First-principles data

C1 Ge3 Si8 [Cm, monoclinic], -4.5% uniaxial strain along [100], other dimensions held
functional: DFT-PBEsol
density of states within about 0.4 eV of the Fermi level: 0.099 states/eV per atom
energy relative to the unstrained cell: 12.59 meV/atom
uniaxial stress, positive in tension: -4.564 GPa

ordered HgSe0.5Te0.5 [P-4m2, tetragonal], -1.5% uniaxial strain along [001]
functional: DFT-PBE
computed band gap: 0.0 eV

ordered Mg0.5Hg0.5Se [Pm, monoclinic]
functional: DFT-PBEsol
volume: 28 Å³/atom

ordered InAs0.5Sb0.5 [P-4m2, tetragonal]
functional: DFT (LDA)
formation energy: -0.1 eV/atom

Ba1 Li2 [P6/mmm, hexagonal]
functional: PBE+D3(BJ)
volume: 35 Å³/atom

germanium disulfide, isolated sheet
functional: LAK
computed band gap: 2.1 eV

wurtzite CdSe [P63mc]
functional: PET-MAD-S 1.6 (machine-learned potential)
volume: 29 Å³/atom
measured: volume = 28.05 Å³/atom (diffraction)

B2CS [P3m1]
functional: rev-vdW-DF2
formation energy: -0.1 eV/atom

Bi1 Na1 Te2 [P4/mmm, tetragonal]
functional: PET-OMat-S (machine-learned potential)
lowest optical phonon at the zone centre (negative if imaginary): -112.0 cm⁻¹

C1 Ge1 Se1 Zn1 [I212121, orthorhombic], +1.5% biaxial strain in the (100) plane
functional: DFT-PBEsol
longest distance from Ge to its first shell of neighbours: 1.967 Å
strain normal to the (100) plane: -1.725 %

Ir3Al [Pm-3m]
functional: rev-vdW-DF2
formation energy: -0.3 eV/atom

AuInTe2 [I4/mcm]
functional: rSCAN
remark: doubtful: it includes the strain energy of another functional's geometry
formation energy: 0.1 eV/atom